Simulation summary

AlN (F-43m) was studied in DFT-LDA, where its mean atomic volume equals 10.2 A^3/atom. In the lab, AlN (P63mc) shows a volume of 10.43 Å³/atom (diffraction).

N5Nb3Zr2 (R-3m) was studied in MACE-MPA-0 (machine-learned potential), where its mean atomic volume equals 11.5 A^3/atom.

Within GGA-PBE, rock salt scandium monoantimonide is found to have a mean atomic volume of 25.5 A^3/atom. In experiments on it, the volume is 25.05 Å³/atom (diffraction).

Within GGA-PBEsol, O4SiSn (Pc) is found to have a mean atomic volume of 17.3 A^3/atom.

GaAl2B2As5 (Imm2) was studied in r2SCAN meta-GGA, where its mean atomic volume equals 18.9 A^3/atom.

Within r2SCAN meta-GGA, HfO6Pb2Sn (I4mm) is found to have a mean atomic volume of 13.9 A^3/atom.

RuIr3Ni2Si3 (P3m1) (-3% uniaxial strain along [0001]) was studied in PET-OMAD-S (machine-learned potential), where its mean atomic volume equals 13.9 A^3/atom.

Within GGA-PBEsol, Ga3Ta (I4/mmm) (-1% biaxial strain in the (001) plane) is found to have a mean atomic volume of 15.3 A^3/atom. Experiment gives unstrained Ga3Ta (I4/mmm) a volume of 16.05 Å³/atom (diffraction).

Rb2SnF6 (Fm-3m) was studied in GGA-PBEsol, where its mean atomic volume equals 18.9 A^3/atom.

BrHgMgSb (R3m) was studied in GGA-PBEsol, where its mean atomic volume equals 34.6 A^3/atom.

As4GeRb2Zn3 (C222) was studied in PET-MAD-S 1.6 (machine-learned potential), where its mean atomic volume equals 24.8 A^3/atom.

InGaO3 (R32) (+1.5% biaxial strain in the (10-10) plane) was studied in PET-OMAD-S (machine-learned potential), where its mean atomic volume equals 11.4 A^3/atom. Experiment gives unstrained InGaO3 (P63/mmc) a volume of 11.42 Å³/atom (diffraction).

HfWMo2N4 (C2/m) (+1% biaxial strain in the (001) plane) was studied in r2SCAN meta-GGA, where its mean atomic volume equals 10.6 A^3/atom.

Within GGA-PBEsol, IrNbO8Ru2 (Imm2) (at 10 GPa) is found to have a mean atomic volume of 10.4 A^3/atom.

Within PBE+D3(BJ), CdI2-type hafnium(IV) selenide is found to have a mean atomic volume of 24.2 A^3/atom.

Ba2CuHgO4 (P4/mmm) (+0.8% biaxial strain in the (100) plane) was studied in PET-OMat-S (machine-learned potential), where its mean atomic volume equals 19.2 A^3/atom.